Simulation summary

[rSCAN] B5AlN4P2 (space group R3): volume = 8.9 Å³/atom
[GGA-PBEsol] CdSc2SiO6 (space group R3): volume = 10.7 Å³/atom
[r²SCAN] FePtAl (space group P63/mmc): volume = 14.0 Å³/atom
[r2SCAN+SOC] Pd5AuSn3 (space group P63/mcm), at 7.5 GPa: volume = 16.4 Å³/atom
[SevenNet-l3i5 (machine-learned potential)] SnHgS2 (space group P3m1), at 2 GPa: volume = 28.4 Å³/atom
[r²SCAN] ordered In0.75Al0.25Sb (space group Pmm2): volume = 33.7 Å³/atom
[PET-OMat-S (machine-learned potential)] NpSn3 (space group Pm-3m): volume = 25.3 Å³/atom [lab value: volume = 24.77 Å³/atom (diffraction)]
[rVV10] C2I4O2Pt2 (space group C2/c), -2.25% biaxial strain in the (001) plane: volume = 27.9 Å³/atom
[GGA-PBEsol] Y2Ti2Rh3 (space group R-3m): volume = 19.5 Å³/atom
[CHGNet 0.3.0 (machine-learned potential)] AgGe2Te3 (space group C2/c), +2% biaxial strain in the (010) plane: volume = 26.8 Å³/atom
[r²SCAN] In3As2Sb (space group P-3m1), +1.2% uniaxial strain along [0001]: volume = 24.9 Å³/atom
[HSE] UCo2Ge2 (space group I4/mmm) (remark: doubtful): volume = 16.0 Å³/atom [lab value: volume = 15.81 Å³/atom (diffraction)]
[GGA-PBEsol] Cu2HgSnTe4 (space group I-4): volume = 29.4 Å³/atom
[rVV10] C6H8Al2O4 (space group P-1): volume = 9.8 Å³/atom
[r²SCAN] SnPbGe3Si (space group Cm), Cm order with 57% unlike pairs: volume = 27.0 Å³/atom
[BEEF-vdW] NaCaLuH6 (space group P-6), +1.6% biaxial strain in the (11-20) plane: volume = 11.4 Å³/atom